face-centered cubic Li, +3.6% biaxial strain parallel to (110) by GGA-PBEsol -> density 0.545 g/cm³, mean distance to the nearest neighbour 2.978 Å, shortest distance from Li to its first shell of neighbours 2.978 Å, longest distance from Li to its first shell of neighbours 3.169 Å, strain normal to the (110) plane -2.649 % [measured: unstrained Li (ccp, Fm-3m): density 0.5445 g/cm³ (78 K)]
beta′-AuZn, 10 GPa by GGA-PBE -> density of states within about 0.2 eV of the Fermi level 0.227 states/eV per atom, mean Fermi velocity 15.09 10⁵ m/s
HfZrTiN3 (I4mm) by PET-OMAD-S (machine-learned potential) -> elastic constant C44 114.8 GPa, Poisson's ratio (Hill average) 0.251, longitudinal speed of sound in a polycrystal 7.012 km/s, transverse speed of sound in a polycrystal 4.042 km/s, elastic Debye temperature 602.1 K
wurtzite ZnO, 8 GPa by GGA-PBEsol -> elastic constant C13 152.4 GPa, elastic constant C33 241.1 GPa, elastic constant C44 29.15 GPa, Poisson's ratio (Hill average) 0.416, longitudinal speed of sound in a polycrystal 6.114 km/s, transverse speed of sound in a polycrystal 2.316 km/s [measured: ZnO (P63mc) at ambient pressure: C33 210.9 GPa (single crystal); ZnO (ZnO structure, P63mc) at ambient pressure: transverse speed of sound 2.8 km/s (polycrystal); ZnO (hexagonal (6mm), P63mc) at ambient pressure: C44 42.5 GPa (single crystal); ZnO (hexagonal, P63mc) at ambient pressure: Poisson's ratio 0.358 (293 K, polycrystal average from single-crystal data); ZnO (hexagonal, point group 6mm, P63mc) at ambient pressure: longitudinal speed of sound 6400 m/s (single crystal, extensional mode); ZnO (zincite, P63mc) at ambient pressure: C13 105.1 GPa (single crystal, 298 K)]
LaGa2 (P6/mmm) by MACE-MPA-0 (machine-learned potential) -> volume 24.2 Å³ per atom [measured: volume 23.72 Å³/atom (293 K, diffraction)]
ZrWN (P4/nmm) by GGA-PBE -> density of states within about 0.2 eV of the Fermi level 0.915 states/eV per atom
C15 Laves phase TaV2 by WC -> energy of formation -0.10 eV per atom
ScInGaN3 (P3m1) by GW (G0W0@PBE) -> calculated band gap 2.52 eV
Ca2Ge (Fm-3m) by PET-OMAD-S (machine-learned potential) -> shear modulus (Hill average) 18.17 GPa, Young's modulus (Hill average) 45.95 GPa, elastic constant C11 66.46 GPa, elastic constant C12 15.56 GPa, elastic constant C44 14.46 GPa, highest zone-centre vibration of the computed cell 213.1 cm⁻¹
YAlN2 (P3m1), +1% biaxial strain parallel to (0001) by GGA-PBEsol -> lattice constant a 3.494 Å, lattice constant c 5.377 Å, density 4.203 g/cm³, mean distance to the nearest neighbour 1.982 Å, shortest distance from Y to its first shell of neighbours 2.144 Å, longest distance from Y to its first shell of neighbours 2.330 Å
NiCu2Ag (P4/mmm) by GGA-PBEsol -> volume 12.4 Å³ per atom
WTaGe2Si2 (P4mm) by MACE-MPA-0 (machine-learned potential) -> volume 14.9 Å³ per atom